DFT results

r2SCAN predicts that pyrochlore lutetium dititanate in Fd-3m has a G of 112 GPa and an E of 284 GPa. r2SCAN predicts that perovskite lanthanum hafnium oxynitride has a ρ_calc of 8.73 g/cm^3, a decomposition energy ΔE_d (compound minus competing phases) of 9 meV atom⁻¹ and a cohesive energy E_c of 7.25 eV per atom. HSE06 with spin-orbit coupling where it matters, averaged at 300 K, over all directions gives BaSn2(OH)6 in R-3 a HSE06 mean hole effective mass m_h* of 1.06 m₀. r²SCAN+rVV10 gives the (22-1) surface of Cd2In6Sn2AsP9 in P2 a surface formation energy of 0.82 J/m². G0W0 from r²SCAN predicts that ScZrCu2 in Fm-3m has a τ_e at 2 eV (G₀W₀) of 3.3 fs, a single-shot GW inelastic MFP of excited electrons at 2 eV of 1.4 nm, a single-shot GW inelastic MFP of excited electrons at 5 eV of 0.4 nm, an inelastic lifetime τ of 2 eV holes in the G0W0 approximation of 3.8 fs and a G0W0 hole inelastic mean free path at 2 eV of 1.8 nm. r2SCAN gives Cr3Os7C2 in P-6m2 a net magnetic moment μ of 0.00 Bohr magnetons per atom. r2SCAN gives YTcRu in Ima2 a decomposition energy ΔE_d (compound minus competing phases) of 15 meV atom⁻¹ and an electronic density of states at the Fermi level N(E_F) of 0.81 per eV per atom. r2SCAN predicts that BaAgHSe in P4/nmm has a ρ_calc of 6.03 g/cm^3, a decomposition energy ΔE_d (compound minus competing phases) of 241 meV atom⁻¹ and a cohesive energy E_c of 3.40 eV per atom. r2SCAN gives Ba2HfTiO6 in Fm-3m a G of 112 GPa and an E of 277 GPa. r2SCAN gives Na12Sr2Ca(CN2)9 in P-3m1 a static k value of 8.1. r2SCAN gives half-Heusler TiNiPb(111) surface (no spin) a surface formation energy of 1.64 J/m². r²SCAN+rVV10 gives Bi2NOF11 in P1 an E_form of -1.74 eV per atom. Boltzmann equation in r²SCAN gives Ca3As2O6 in P21/c (temperature: 300) a lattice thermal conductivity (κ_xx + κ_yy + κ_zz)/3 at 300 K (r2SCAN, BTE) of 1.28 W/m-K, a lowest principal lattice thermal conductivity at 300 K from the phonon Boltzmann equation with r2SCAN force constants of 1.16 W/m-K, a max-to-min anisotropy ratio of the phonon thermal conductivity at 300 K from r²SCAN BTE calculations of 1.28, a r2SCAN average phonon linewidth-to-frequency ratio at 300 K of 4.0 % and a fractional contribution of intermode tunnelling to κ_ph at T = 300 K from the phonon Boltzmann equation in r2SCAN of 39.05 %. r2SCAN gives Sc2MgIr2Sb2 in P-4m2 a G of 58 GPa and an E of 153 GPa. Boltzmann equation in r²SCAN gives Ag2BeSiS4 in I-4 a fractional contribution of intermode tunnelling to κ_ph at T = 300 K from the phonon Boltzmann equation in r2SCAN of 13.84 %, a lattice thermal conductivity anisotropy κ_max/κ_min at 300 K (r2SCAN) of 1.2, a minimum over directions of the r2SCAN lattice thermal conductivity (LTC) at 300 K of 1.20 W/m-K, a r2SCAN average phonon linewidth-to-frequency ratio at 300 K of 3.6 % and a lattice thermal conductivity (κ_xx + κ_yy + κ_zz)/3 at 300 K (r2SCAN, BTE) of 1.39 W/m-K. AMSET without the carriers' screening of phonons (r²SCAN's bands fitted to HSE06's, with spin-orbit coupling) predicts that tetragonal diindium trisulfide (temperature: 900, bands: hse06, carriers: holes, doping: 19) has an AMSET-calculated hole mobility μ_h at 900 K of 1 cm² V⁻¹ s⁻¹, a hole drift mobility along the second-best axis at T = 900 K from AMSET of 1 cm² V⁻¹ s⁻¹, a Fröhlich scattering fraction for holes in the impurity-free crystal at 900 K of 94 %, a 1/τ_POP (holes, pure crystal, 900 K) of 541.0 per ps, an AMSET-calculated mobility at 900 K for a hole concentration of 10¹⁹ cm⁻³ of 1 cm² V⁻¹ s⁻¹ and an AMSET electrical conductivity at 900 K for a hole concentration of 10¹⁹ cm⁻³ of 1 S/cm. r2SCAN gives BeAlAsTe in R3m a G of 43 GPa and an E of 106 GPa. r²SCAN+rVV10 predicts that PdSeS in Pca21 has a net magnetic moment μ of 0.00 Bohr magnetons per atom. HSE06 gives Na16Tl4GeTe12 in I23 a calculated band gap of 1.15 eV. r2SCAN gives Li3Ag2F4 in R-3m an E_form of -2.39 eV per atom. HSE06 with independent particles, at long wavelengths predicts that scandium orthoniobate (ScNbO4) in I41/a (wavelength: 193) has a long-wavelength refractive index (HSE06-IPA) of 2.14 and a zero-frequency IPA birefringence from the HSE06 band structure of 0.132. r2SCAN predicts that ZrAuTl in F-43m has a bulk modulus K of 114 GPa. r2SCAN predicts that BaSr3Be4Si4 in P-3m1 has a G of 47 GPa and an E of 110 GPa. r2SCAN predicts that Ti4B4CN in R-3m has an E_form of -1.21 eV per atom. r2SCAN predicts that the (031) surface of Ca3Pd in Pnma has a surface formation energy of 0.56 J/m². r2SCAN gives MgNiP in F-43m a bulk modulus K of 117 GPa. r2SCAN predicts that wurtzite cadmium monosulfide in P63mc has a ρ_calc of 4.72 g/cm^3, a decomposition energy ΔE_d (compound minus competing phases) of -416 meV atom⁻¹ and a cohesive energy E_c of 2.82 eV per atom. In experiments on CdS (P63mc), the density is 4.82 g/cm³ (greenockite, hexagonal) and the cohesive energy is 128 kcal/mol. full matrix elements in PBEsol, on HSE06's bands gives Y2TeS2 in Immm (carriers: holes) a hole mobility calculated with full matrix elements of 37 cm² V⁻¹ s⁻¹. HSE06 gives Ba3SiO in R-3c a calculated lowest direct bandgap of 0.44 eV and a calculated energy gap including spin-orbit interaction of 0.43 eV. Measurements on Ba3SiO (orthorhombic inverse perovskite, Pnma) find a band gap of 0.62 eV (ceramic, 300 K, diffuse reflectance). r²SCANh gives In4S3 in Cmc21 a net magnetic moment μ of 0.00 Bohr magnetons per atom. AMSET (on r²SCAN's bands) gives MgIn2Te4 in I-4 (wavelength: 430, thickness: 400, diameter: 20, bias: 0.8, gap: G0W0, bands: semilocal) a photodiode electron mobility μ_n of 241.6 cm² V⁻¹ s⁻¹ and a μ_h (photodiode) of 38.1 cm² V⁻¹ s⁻¹. HSE06+D3 gives Li5SrMgBi2Sb in R3m a mean atomic volume of 21.1 Å³/atom.